Calculated properties

In experiments on TiO2 (phase not stated), the formation enthalpy is -944.7 kJ/mol, or -3.264 eV/atom (298 K). MACE-MPA-0+D3(BJ) (machine-learned potential) predicts that TiO2 (space group Pnma) has a ΔEf of -3.15 eV/atom.
r²SCAN+rVV10 predicts that VNiP2S6 (space group C2) has a highest spin moment of any atom of 2.301 μ_B.
DFT (PBE) gives WTiTaC3 (space group I4mm) a ρλ figure of merit for c-axis transport of 23.46 10⁻¹⁶ Ω m².
r2SCAN meta-GGA predicts that RuAl3Ta4 (space group Im-3m) has a volume of 16.2 Å³ per atom.
r2SCAN meta-GGA predicts that GaSc2N3 (space group P3m1) (P3m1 order with 17% unlike pairs) has a ΔEf of -1.46 eV/atom.
DFT (PBE) predicts that BiLi2AsF12 (space group P-1) (remark: doubtful) has a volume of 13.9 Å³ per atom.
Measurements on unstrained MgGeO3 (Pbca) find an optical gap of 5.68 eV (polycrystal, 295 K, diffuse reflectance). HSE06@PBE gives MgGeO3 (space group R-3) (on the lattice of MgSiO3) a calculated min. direct gap of 6.667 eV.
DFT (PBE) gives ordered Sn0.5Ge0.5 (space group P63/mmc) an average DOS within approximately ±0.2 eV of the Fermi level of 0.509 states/eV per atom and an average vF of 9.826 10⁵ m/s.
PET-OMat-S (machine-learned potential) predicts that ordered Mg0.4Zn0.6O (space group R3m) (+2.4% biaxial strain in the (0001) plane) has a volume of 12.7 Å³ per atom.
HSE06 hybrid DFT predicts that an ultrathin sheet of Mg2SiSe6S (+0.75% biaxial strain in its plane) (remark: doubtful: the cells may differ in a second way, such as a distortion that only some of them made, so their differences needn't come from the stated change) has a calculated Eg of 1.79 eV.
DFT (PBEsol) predicts that LuYO3 (space group P3m1) has a hole conductivity effective mass (directional harmonic mean) of 0.863 m_0.
In the lab, unstrained HgTe (F-43m) shows a density of 8.1 g/cm³. DFT (PBE) gives HgTe (space group F-43m) (-1.6% uniaxial strain along [110]) a mass density of 7.434 g cm⁻³, an average nearest-neighbor distance of 2.875 Å, a shortest Te–neighbor distance in the first coordination shell of 2.875 Å, a maximum first-shell bond length around tellurium of 2.879 Å and a ⟨ε⊥⟩ of 0.524 %.
PET-OMAD-S+D3(BJ) (machine-learned potential) predicts that ordered WS0.75SeTe0.25 (space group Cm) has a ΔEf of -0.66 eV/atom.
DFT (PBEsol) gives delta′-Ti2N (+1.5% biaxial strain in the (001) plane) an average DOS within approximately ±0.2 eV of the Fermi level of 0.453 states/eV per atom, a strain-induced change in total energy of 7.917 meV per atom and an average in-plane normal stress (+ tensile, − compressive) of 6.678 GPa.
r2SCAN meta-GGA gives an ultrathin sheet of ordered InSe0.5S0.5 (+1% biaxial strain in its plane) a me* of 0.22 m_0.
rev-vdW-DF2 predicts that Ti2Si3C3Sn2 (space group R3m) has an average DOS within approximately ±0.2 eV of the Fermi level of 0.562 states/eV per atom, a spin polarization near the Fermi level of 25.55 % and a highest spin moment of any atom of 0.210 μ_B.